SbHSF10 (P21/c): theory against experiment

Volume
- calculated, r2SCAN+rVV10: 12.83 Å³/atom
- experiment: 13.96 Å³/atom (130 K, diffraction)